{"formula": "CoPt₂NiSi₂", "sg": "R3m", "case": "biaxial ε∥ = +1.5%, (0001) plane", "xc": "PBEsol", "DOS within ~0.2 eV of EF [states/eV per atom]": 0.339, "E(ε) − E(0) [meV atom⁻¹]": 4.336, "half-trace of the in-plane stress tensor (compression negative) [GPa]": 3.330}
{"formula": "Sb₂OSTe", "sg": "C2/m", "xc": "HSE06+D3(BJ)", "directional harmonic mean hole mass ⟨1/mh*⟩⁻¹ [m₀]": 0.273, "arithmetic mean of the Voigt and Reuss shear moduli [GPa]": 23.90, "Hill-averaged Young's modulus [GPa]": 58.20, "maximum zone-centre vibrational frequency of the computational cell [cm⁻¹]": 592.6, "Poisson's ratio (Hill)": 0.218}
{"formula": "SnPb₂SiO₈", "sg": "Cmmm", "xc": "r2SCAN", "lowest optical-branch frequency at the BZ center (negative for an imaginary mode) [cm⁻¹]": 62.09, "mean κ_lat (T = 300 K) [W/m·K]": 12.62, "orientation-averaged phonon thermal conductivity at 300 K for isotopically pure material [W/m·K]": 12.69}
{"formula": "c-boron monoarsenide", "case": "biaxial ε∥ = +2%, (110) plane", "xc": "DD-r²SCANH", "calculated smallest direct gap [eV]": 3.587, "observed": "unstrained BAs (F-43m): smallest direct gap 4.12 eV (298 K, ellipsometry)"}
{"formula": "HfSnSe₂Te₂", "sg": "C2/m", "xc": "LDA", "remark": "doubtful: it includes the strain energy of another functional's geometry", "formation enthalpy [eV/atom]": -0.62}
{"formula": "Ti4NbCo5", "sg": "P4/mmm", "case": "at 4.5 GPa", "xc": "LDA", "net magnetization [μB/atom]": 0.00}
{"formula": "Cs₂K₂Cd₄AsP₃", "sg": "Cm", "xc": "HISS", "calculated E_gap [eV]": 1.14}
{"formula": "ScInW2O8", "sg": "P-3m1", "xc": "SCAN", "remark": "doubtful: the result may owe much to the strain of another method's geometry", "calculated smallest direct gap [eV]": 4.180}
{"formula": "Al2SiSe", "sg": "I-42d", "xc": "PBEsol+D3(BJ)", "calculated smallest direct gap [eV]": 1.291}
{"formula": "Cu5ZnSe", "sg": "P4/mmm", "xc": "r2SCAN", "DOS within ~0.2 eV of EF [states/eV per atom]": 0.325}
{"formula": "HfNiSi₄", "sg": "C2/m", "xc": "r²SCAN-L", "DOS within ~0.4 eV of EF [states/eV per atom]": 0.366}
{"formula": "Al₄P₂AsSb", "sg": "Pmm2", "case": "under an applied pressure of 1 GPa", "xc": "r2SCAN", "average volume per atom [Å³/atom]": 22.8}
{"formula": "Sc₂Co₃Ga", "sg": "R-3m", "case": "under an applied pressure of 10 GPa", "xc": "LDA", "average volume per atom [Å³/atom]": 12.5}
{"formula": "ClF₃ (chlorine trifluoride)", "sg": "Cmc2₁", "xc": "rVV10", "average volume per atom [Å³/atom]": 14.7, "observed": "ClF3 (P21/c): volume 16.09 Å³/atom (diffraction)"}
{"formula": "Sr2La2Ag2Se5S", "sg": "C2/m", "xc": "PBEsol+D3(BJ)", "calculated E_gap [eV]": 0.99}
{"formula": "Sr₆AsN", "sg": "C2/m", "xc": "PET-MAD-S 1.6 (machine-learned potential)", "formation enthalpy [eV/atom]": -0.61}
{"formula": "AgBS₂", "sg": "I-42d", "xc": "PBEsol", "static dielectric constant κ": 9.9}
{"formula": "HfZr₂SiO₈", "sg": "P-42m", "case": "with the lattice vectors of HfZr₂TiO₈", "xc": "r2SCAN", "lowest optical-branch frequency at the BZ center (negative for an imaginary mode) [cm⁻¹]": 78.79, "mean electronic dielectric constant ε∞": 4.606, "polarization-averaged long-wavelength refractive index": 2.146, "birefringence Δn (ne − no)": -0.009}
{"formula": "Ti₆Ge₂Si", "sg": "P-62m", "xc": "HSE06", "DOS within ~0.2 eV of EF [states/eV per atom]": 0.368}
{"formula": "SiGe4C", "sg": "P3m1", "xc": "r²SCAN+D3(BJ)", "DOS within ~0.2 eV of EF [states/eV per atom]": 0.071}
{"formula": "PdNi₂Ga", "sg": "P4/mmm", "case": "biaxial ε∥ = -1.6%, (110) plane", "xc": "revTPSS", "net magnetization [μB/atom]": 0.20}
{"formula": "Ca₂TlInBr₅Cl", "sg": "P1", "xc": "r2SCAN", "static dielectric constant κ": 13.6}
{"formula": "Cd₄STeSe₂", "sg": "Pc", "xc": "HSE06", "calculated E_gap [eV]": 1.59}
{"formula": "LaSeF (lanthanum fluoroselenide)", "sg": "P-6m2", "xc": "r2SCAN", "static dielectric constant κ": 17.2}